DFT results

formula; space group; case; functional; remark; result; experimental value
V2ZnO6; Amm2, no. 38; -; DFT-PBEsol; -; "lowest optical-branch frequency at the BZ center (negative for an imaginary mode) 47.44 cm⁻¹; direction-averaged optical dielectric constant 4.115; orientationally averaged refractive index in the long-wavelength limit 2.029"; -
Zn4Hg2S3Se3; P3m1, no. 156; uniaxially strained by +1% along [0001]; PET-OMAD-S (machine-learned potential); -; "strain-induced change in total energy 0.660 meV/atom; uniaxial stress (tension positive) 0.922 GPa"; -
NaIH6; R-3m; -; DFT-r2SCAN; -; heat of formation 0.8 eV per atom; -
ScInZn2Rh2O8; C2/m; -; HSEsol; -; calculated bandgap 2.5 eV; -
Ga3InSb2As2; R3m, no. 160; -; PET-MAD-S 1.6 (machine-learned potential); -; "C44 27.40 GPa; polycrystalline Poisson's ratio ν (Hill average) 0.261; empirical-model Hv 4.623 GPa; longitudinal sound velocity vl (polycrystalline) 4.165 km/s; shear sound speed (polycrystalline) 2.367 km/s; ΘD (elastic) 260.4 K"; -
LuHAt2; P6_3/mmc, no. 194; -; rev-vdW-DF2; -; average volume per atom 28 Å^3/atom; -
ZrCaK2S4; P2/m, no. 10; -; PET-MAD-S 1.6 (machine-learned potential); -; heat of formation -2.0 eV per atom; -
Ru2WTi3; P4/mmm, no. 123; -; r2SCAN+SOC; -; average volume per atom 15 Å^3/atom; -
AlInO3; R3m, no. 160; -; WC; -; calculated minimum direct band gap 2.417 eV; -
Ni2RhCo3Al2; Fmmm, no. 69; -; DFT-PBEsol; -; heat of formation -0.3 eV per atom; -
HfWS2Se2; R3m, no. 160; -; rVV10; -; lowest optical-branch frequency at the BZ center (negative for an imaginary mode) 20.55 cm⁻¹; -
MgPbSSe; C2/m, no. 12; -; DFT-PBEsol; -; heat of formation -0.8 eV per atom; -
Ta6AlSn; Pm-3; -; DFT-PBEsol; -; electronic density of states near the Fermi level (within about 0.2 eV) 1.313 states/eV per atom; -
GaZnCaSr; Amm2, no. 38; -; AM05; -; "electronic density of states near the Fermi level (within about 0.2 eV) 0.747 states/eV per atom; Fermi-surface average of vF 3.744 10⁵ m/s"; -
Mg2ZrIn; P4/mmm; -; DFT-PBEsol; doubtful; Fermi-surface average of vF 4.207 10⁵ m/s; -
fluorite-type CoSi2; Fm-3m, no. 225; +1% (001) biaxial strain; AM05; -; calculated bandgap 0.0 eV; -
HfZr3O8; P2/m; -; GAM; -; average volume per atom 13 Å^3/atom; -
Pd7Ti; Fm-3m, no. 225; -; DFT-PBEsol; without LO-TO splitting; highest optical phonon frequency at Γ 243 cm⁻¹; -
WZnSrBaO6; F-43m, no. 216; -; DFT-PBEsol; -; calculated bandgap 2.9 eV; WZnSrBaO6 (Fm-3m): band gap = 3.5 eV (powder, 295 K, diffuse reflectance)
CoCs2Cl6; Fm-3m, no. 225; -; DFT-r2SCAN; -; average volume per atom 30 Å^3/atom; -
Li6Br2ICl3; P1, no. 1; -; DFT-PBEsol; -; B0 22 GPa; -
Al4NbTi3; Pm, no. 6; -; DFT-HSE06; -; calculated bandgap 0.0 eV; -
TlRbCs2Cl4; I4/mmm, no. 139; uniaxially strained by -1% along [001]; DFT-HSE06; -; calculated bandgap 5.0 eV; -
VRb2Cl3F; Immm, no. 71; -; DFT-r2SCAN; not the ground state; "a 4.214 Å; b lattice parameter 5.062 Å; length of lattice vector c 16.54 Å; ρ 3.269 g cm⁻³; average nearest-neighbor distance ⟨dNN⟩ 2.602 Å"; -